First-principles data

tetragonal Sr₂Pt₄GaAl₃ (space group P4̄m2), neutral Pt vacancy (site 2 of 3), 30-atom supercell, elemental reference states
functional: DFT-LDA
remark: doubtful: it includes the strain energy of another functional's geometry
defect formation energy: 1.96 eV

Ni6Ge2Si (space group P-62m)
functional: MACE-MPA-0 (machine-learned potential)
remark: without LO-TO splitting
highest Γ-point phonon frequency: 366 cm-1

rhombohedral Mg₂GaAl₃O₈ (space group R3m)
functional: GGA-PBEsol
calculated maximum bandgap in the neighbourhood of the Fermi energy: 3.470 eV
calculated occupied-unoccupied gap: 3.470 eV

FeCu8 (space group I4/mmm), (100) surface, 7.6 Å film
functional: HSE
remark: not the ground state
magnetic moment: 0.40 μB per atom

FePt₈, (100)-cut slab, around 8 Å thick, {110} surface in the parent cubic setting, substitutional Ag on the outermost Pt sites
functional: SCAN+rVV10
magnetic moment: 0.48 μB per atom

orthorhombic Ti₂MoC₂N (space group Imm2)
functional: TM
average DOS within approximately ±0.4 eV of the Fermi level: 0.374 states/eV per atom

hexagonal Mg₁₅Y (space group P6̄m2), Cd atom occupying a Mg lattice site (site 1 of 5), 1 out of 45
functional: DFT-LDA
remark: doubtful: it includes the strain energy of another functional's geometry
substitutional energy: -0.33 eV

At2BrCl5 (space group Cm)
functional: r²SCAN+D3(BJ)
remark: doubtful: it relaxed to a cell whose proportions differ from the given one's by over 8%
volume: 32.6 Å^3/atom

aluminum, (101̄1)-cut slab, about 11 Å thick, with copper in place of the outermost aluminum
functional: GGA-PBEsol
work function: 4.37 eV

monoclinic Hf₅TiN₅ (100) surface (space group C2/m), slab thickness = 9.4 Å
functional: GGA-PBEsol
calculated band gap E_g: 0.00 eV

orthorhombic SrAu₂SnS₄ (100) surface (space group I222), slab thickness = 16.2 Å
functional: GGA-PBEsol
valence band maximum below the vacuum level: 5.46 eV

monoclinic palladium selenite (space group C2/m), 2D sheet, 2L
functional: optB86b-vdW
valence band maximum below the vacuum level: 5.11 eV

2H-copper aluminum oxide, Rh atom occupying a Cu lattice site, 25% Rh substitution
functional: WC
remark: doubtful
net magnetic moment of the simulation cell (spin only): 0.205 Bohr magnetons
largest atomic spin magnetic moment: 0.177 Bohr magnetons

rhombohedral zinc cyanamide (space group R3̄m)
functional: r²SCAN
calculated band gap E_g: 2.53 eV
experimental value: ZnCN2 (I-42d): band gap 4.32 eV (indirect gap)

Nb4Mo3Cr (space group P4/mmm), Zr substituting for Nb (8-fold site), 1 in 16
functional: optB88-vdW
average DOS within approximately ±0.4 eV of the Fermi level: 0.847 states/eV per atom

tetragonal Ti₅Ni₃ (110) surface (space group P4/mmm), slab thickness = 10.5 Å
functional: SOGGA
calculated band gap E_g: 0.00 eV